Simulation summary

According to GGA-PBE, ordered Sc0.5Al0.5N (P3m1) (under 16 GPa pressure) (remark: doubtful) has a lowest optical phonon at the zone centre (negative if imaginary) of 107.8 cm⁻¹.
According to PET-OMat-S (machine-learned potential), YScGaN3 (Cm) has a shear modulus (Hill average) of 62.14 GPa and a Young's modulus (Hill average) of 161.6 GPa.
According to TPSS, half-Heusler IrMnSb (under uniaxial strain of +2.4% in the [001] direction) has a calculated band gap of 0.00 eV.
According to vdW-DF-C09, PbCdSSe (R3m) (remark: without LO-TO splitting) has a highest zone-center phonon of 213 cm⁻¹.
At the PW91 level, ordered Al0.5In0.5N (P-4m2) shows a hole mass (harmonic mean over directions) of 0.327 m_e.
According to revPBE, CsCl-type CuTi (remark: doubtful) has a magnetic moment of 0.45 μB per atom.
At the DFT-LDA level, FePtB2 (I-4m2) (remark: doubtful: it includes the strain energy of another functional's geometry) shows a formation energy of -0.14 eV per atom.
At the GGA-PBE level, BaZrSb6 (C2/m) (under biaxial strain of -2.4% in the (001) plane) shows a lattice constant a of 14.90 Å, a lattice constant b of 4.202 Å, a lattice constant c of 9.726 Å, a density of 6.279 g/cm³, a mean distance to the nearest neighbour of 2.979 Å and a shortest distance from Sb to its first shell of neighbours of 2.880 Å.
According to MACE-MPA-0 (machine-learned potential), MnCoNi6 (P4/mmm) (remark: without LO-TO splitting) has a highest zone-center phonon of 256 cm⁻¹.
At the r2SCAN meta-GGA level, AgBiO2 (R-3m) (under biaxial strain of +1.5% in the (0001) plane) (remark: without LO-TO splitting) shows a highest zone-center phonon of 547 cm⁻¹.
At the RPBE level, SnWO5 (Pmn21) shows a hole mass (harmonic mean over directions) of 2.393 m_e.
According to GGA-PBEsol, HgMnSSe (R3m) (on the lattice of CdMnSSe) has a magnetic moment of 0.92 μB per atom.
According to DFT-LDA, AuCu2 (P-3m1) has a calculated band gap of 0.00 eV.
At the rev-vdW-DF2 level, ordered SnS0.25Se0.25Te0.5 (P2/m) (under biaxial strain of +1.5% in the (001) plane) shows a calculated band gap of 0.00 eV.
According to Stillinger-Weber (force field), zinc-blende ZnSe (F-43m) (+3% biaxial strain in the (001) plane, other dimensions held) (remark: without LO-TO splitting) has a highest zone-center phonon of 322 cm⁻¹. When unstrained ZnSe (zincblende, F-43m) is measured, the highest zone-centre phonon is 207 cm⁻¹ (Raman scattering).
According to GGA-PBE, Ti3C2Si (P63/mmc) (under biaxial strain of -0.8% in the (0001) plane) has a volume of 12.0 Å³ per atom. Experiment gives unstrained Ti3C2Si (P63/mmc) a volume of 12.06 Å³/atom (diffraction).